DFT results

* CsCu2Sb (space group P4212, no. 90): vdW-DF3-opt2 volume 28 Å³ per atom
* Gd2Pd2O7 (space group Imma, no. 74): r2SCAN maximum on-site magnetic moment 6.87 μB, magnetic polarization J 0.00 T, energetic preference for ferromagnetism over the lowest-lying alternative ordering -3 meV per magnetic atom
* PdHf11O24 (space group P1, no. 1), (-111) face: r2SCAN surface energy 1.5 J/m²
* CsSc6Ir6Al2Te2 (space group P-4m2, no. 115): r2SCAN density 8.61 g/cc, signed distance to the hull of all other phases (positive above) 30 meV per atom, cohesion energy 5.82 eV atom⁻¹, DOS(E_F) 0.32 per eV per atom
* Li2Co5O10 (space group C2/m, no. 12): r2SCAN density 4.81 g/cc, signed distance to the hull of all other phases (positive above) 45 meV per atom, cohesion energy 4.65 eV atom⁻¹
* CaMgTe2 (space group I-42d, no. 122): HSE06+D3 calculated minimum direct band gap 2.43 eV, calculated energy gap including spin-orbit interaction 2.32 eV, density 4.20 g/cc, signed distance to the hull of all other phases (positive above) 214 meV per atom
* Ag3F2 (space group P63/mmc, no. 194): r2SCAN+rVV10 volume 14 Å³ per atom
* Ca2TaN3 (space group C2/c, no. 15): r2SCAN heat of formation -1.4 eV atom⁻¹
* RaHfTe3 (space group Pnma): r2SCAN+rVV10 calculated energy gap 0.3 eV
* LiRh4In5 (space group C2/m, no. 12), (100) face: r2SCAN+rVV10 surface energy 1.2 J/m²
* Li8Ga3C18 (space group P3m1, no. 156): r2SCAN+rVV10 heat of formation -0.1 eV atom⁻¹
* ReBeCN (space group P63mc, no. 186): r2SCAN density 10.18 g/cc, cohesion energy 5.98 eV atom⁻¹
* NaAg2Mg2Ga3S8 (space group P-4, no. 81): derived from HSE06, and from the study of doping limits (r2SCAN, against HSE06's band edges) energy difference between the n-type and p-type doping limits 0.91 eV
* silicon carbide (SiC) (space group P-3m1, no. 164), neutral vacancy on the Si sublattice (V_{Si}), in the silicon-rich limit: r2SCAN formation enthalpy 5.5 eV
* La12Ru36Si23B (space group P-6m2): r2SCAN calculated energy gap 0.0 eV
* Hg4BeSe5 (space group I-4, no. 82): HSEsol net magnetization 0.0 μB/atom
* AgZnGaS3 (space group C2221): HSE06 heat of formation -0.7 eV atom⁻¹
* LaBi7Sc7SbO24 (space group R3, no. 146): r2SCAN bulk modulus B 94 GPa
* CuAl2-type dimanganese boride, (211) face: r2SCAN E_ads(H) from r2SCAN -0.76 eV, E_ads(Cl) from r2SCAN -1.68 eV, difference in adsorption energies (H minus Cl) at the r²SCAN level 0.93 eV
* PbBe3O4 (space group Ama2, no. 40): DD-r2SCANH with spin-orbit coupling DD-r2SCANH minimum direct gap minus fundamental gap 0.09 eV
* Ti8C3N4 (space group R-3m), dilute Cu solute: PBEsol dissolution energy of copper 3.13 eV, solution energy of Cu referenced to its chemical potential at saturation 3.13 eV, ΔV per Cu atom 9.2 Å3, excess of the dissolution enthalpy at saturation over its element-referenced value 0.00 eV
* Eu4ZrN4 (space group C2/c), (11-1) surface: r2SCAN E_vac − E_F 2.4 eV
* fluorite thorium dioxide, (111) face: r2SCAN ionisation energy 6.2 eV
* Cu4Mg8Al3GeSe16 (space group Cm, no. 8): r2SCANh net magnetization 0.0 μB/atom
* Zn15Sn8GeSi8P32 (space group P-4, no. 81): r2SCANh heat of formation -0.3 eV atom⁻¹
* Ba3Cu2ScInO5Te2 (space group Cmmm, no. 65): HSE06 net magnetization 0.0 μB/atom
* CaPd9Hg2 (space group R-3m): r2SCAN density 11.00 g/cc, signed distance to the hull of all other phases (positive above) 120 meV per atom, cohesion energy 3.51 eV atom⁻¹, DOS(E_F) 0.84 per eV per atom
* KHfZr2O2N2 (space group R3m, no. 160): r2SCAN volume 13 Å³ per atom
* MoSi2O7 (space group Cm, no. 8): r2SCAN+U bulk modulus B 22 GPa
* double perovskite Ba2NiMoO6: r2SCAN+U heat of formation -2.5 eV atom⁻¹
* Ba2OTe (space group P4/nmm, no. 129): r2SCAN volume 32 Å³ per atom; vs measured: volume = 31.49 Å³/atom (200 K, diffraction)
* K6Bi2O (space group C2/c, no. 15), (10-1) face: r2SCAN+rVV10 ionisation energy 1.8 eV